compound  symmetry  case  method  remark  calculated band gap [eV]  experiment
YMnAl2  Cmcm  -  r2SCAN  -  0.00  -
ilmenite-type zinc metagermanate  #148  (11-20)-plane biaxial strain: +3%, cell clamped out of plane  WC  -  1.97  -
silver aluminum telluride  #31  -  PBEsol  -  0.00  AgAlTe2 (I-42d): band gap 2.3 eV
V-Zn-Ga compound VZn2Ga  #123  -  HSE12s+SOC  -  0.00  -
HfNb2TiC4  P2/m  -  LDA  -  0.00  -
silicon tetrabromide  #121  under 1 GPa  evGW@r2SCAN  -  7.60  -
Y2Fe2CSi2  #12  under 1.5 GPa  HSE06  -  0.00  Y2Fe2CSi2 (C2/m) at ambient pressure: band gap 0 eV (a metal, no gap)
Nb-Pt compound NbPt3  #221  in the unit cell of NbRh3  SCAN  -  0.00  -
BiSbOS2  #129  -  rVV10  -  0.31  -
calcium peroxide  #33  -  HSE06  -  5.94  -
YHfRuIr  I4/mmm  -  PBEsol+DMFT  -  0.00  -
CrB-type tantalum monoboride  -  -0.75% [001] uniaxial strain  HSE06  -  0.00  unstrained TaB (Cmcm): band gap 0 eV (a metal, no gap)
strontium nickel silicide (SrNiSi)  #129  (001)-plane biaxial strain: +1%, cell clamped out of plane  HSE06  -  0.00  -
Bi2S2Se  #71  -  HSE06  -  1.26  -
2H-tungsten diselenide  -  -  r2SCAN+rVV10  -  1.13  band gap 1.32 eV (layered bulk crystal, scanning tunnelling spectroscopy)
ZrNiSb  P63mc  on the lattice of TiNiSb  HSE06  -  0.00  -
Ta-Rh compound Ta3Rh  #223  -  HSE06  -  0.00  band gap 0 eV (A15, a metal, no gap)
W-Mo-Pt compound WMo2Pt  #131  -  HSE06  -  0.00  -
AgInSeS  #6  -  HISS  doubtful  0.43  -
indium aluminum nitride (InAl3N4)  #38  -1.5% isotropic strain within the (001) plane  r2SCAN+D3(BJ)  -  2.46  -
Ta2PtPd  Cmmm  +1% biaxial strain in the (001) plane  HSEsol  -  0.00  -
Al  Fm-3m  -  HSE12s  -  0.00  band gap 0 eV (a metal, no gap)
Ga2InN2Sb  #8  -  PBEsol  -  0.00  -
In4P3As  #160  -  PBEsol  -  0.21  -